Compound, Symmetry, Method, Result, experimental value
Co(OH)3, "R3c, rhombohedral", "r²SCAN+U+rVV10, harmonic", "lowest optical phonon frequency at Γ from r2SCAN+U (negative if imaginary) 189 cm⁻¹; ω_max(Γ) (r2SCAN+U, no LO-TO splitting) 3460 cm⁻¹; lowest phonon frequency at cell-doubling wave vectors (r2SCAN+U, negative if imaginary) 157 cm⁻¹; imaginary soft-mode frequency from r2SCAN with a Hubbard U correction (most negative value, 0 if none) 0 cm⁻¹; upper limit of the r²SCAN+U phonon spectrum 3481 cm⁻¹; ⟨ωph⟩ (r2SCAN+U) 1005 cm⁻¹", -
ZrVF6, "Fm-3m, cubic", "harmonic phonons (r²SCAN+U, with PBE+U's Born charges)", "lowest optical phonon frequency at Γ from r2SCAN+U (negative if imaginary) 3 cm⁻¹; ω_max(Γ) (r2SCAN+U, no LO-TO splitting) 632 cm⁻¹; lowest phonon frequency at cell-doubling wave vectors (r2SCAN+U, negative if imaginary) 7 cm⁻¹; imaginary soft-mode frequency from r2SCAN with a Hubbard U correction (most negative value, 0 if none) 0 cm⁻¹; upper limit of the r²SCAN+U phonon spectrum 645 cm⁻¹; ⟨ωph⟩ (r2SCAN+U) 274 cm⁻¹", -
triuranium octoxide, "Cmmm, orthorhombic", "harmonic phonons (r²SCAN+U, with PBEsol+U's Born charges)", "lowest optical phonon frequency at Γ from r2SCAN+U (negative if imaginary) 44 cm⁻¹; ω_max(Γ) (r2SCAN+U, no LO-TO splitting) 720 cm⁻¹; lowest phonon frequency at cell-doubling wave vectors (r2SCAN+U, negative if imaginary) -18 cm⁻¹; imaginary soft-mode frequency from r2SCAN with a Hubbard U correction (most negative value, 0 if none) -59 cm⁻¹; upper limit of the r²SCAN+U phonon spectrum 835 cm⁻¹", -
AgVO3, R-3, "r²SCAN+U, harmonic", "lowest optical phonon frequency at Γ from r2SCAN+U (negative if imaginary) 95 cm⁻¹; ω_max(Γ) (r2SCAN+U, no LO-TO splitting) 796 cm⁻¹; lowest phonon frequency at cell-doubling wave vectors (r2SCAN+U, negative if imaginary) 47 cm⁻¹; imaginary soft-mode frequency from r2SCAN with a Hubbard U correction (most negative value, 0 if none) 0 cm⁻¹; upper limit of the r²SCAN+U phonon spectrum 808 cm⁻¹; ⟨ωph⟩ (r2SCAN+U) 340 cm⁻¹", "AgVO3 (C2/c): highest zone-centre phonon = 930 cm⁻¹ (powder, ATR-FTIR)"
ThV2O7, R-3m, "r²SCAN+U, harmonic", "lowest optical phonon frequency at Γ from r2SCAN+U (negative if imaginary) 20 cm⁻¹; ω_max(Γ) (r2SCAN+U, no LO-TO splitting) 986 cm⁻¹; lowest phonon frequency at cell-doubling wave vectors (r2SCAN+U, negative if imaginary) -5 cm⁻¹; upper limit of the r²SCAN+U phonon spectrum 1011 cm⁻¹", -
vanadium dioxyfluoride, "Pm, monoclinic", "r²SCAN+U+rVV10, harmonic", "lowest optical phonon frequency at Γ from r2SCAN+U (negative if imaginary) 111 cm⁻¹; ω_max(Γ) (r2SCAN+U, no LO-TO splitting) 1110 cm⁻¹; lowest phonon frequency at cell-doubling wave vectors (r2SCAN+U, negative if imaginary) 58 cm⁻¹; imaginary soft-mode frequency from r2SCAN with a Hubbard U correction (most negative value, 0 if none) 0 cm⁻¹; upper limit of the r²SCAN+U phonon spectrum 1136 cm⁻¹; ⟨ωph⟩ (r2SCAN+U) 397 cm⁻¹", -
PaVF6, "Fm-3m, cubic", "harmonic phonons (r²SCAN+U, with PBE+U's Born charges)", "lowest optical phonon frequency at Γ from r2SCAN+U (negative if imaginary) -19 cm⁻¹; ω_max(Γ) (r2SCAN+U, no LO-TO splitting) 586 cm⁻¹; lowest phonon frequency at cell-doubling wave vectors (r2SCAN+U, negative if imaginary) -18 cm⁻¹; imaginary soft-mode frequency from r2SCAN with a Hubbard U correction (most negative value, 0 if none) -19 cm⁻¹; upper limit of the r²SCAN+U phonon spectrum 590 cm⁻¹", -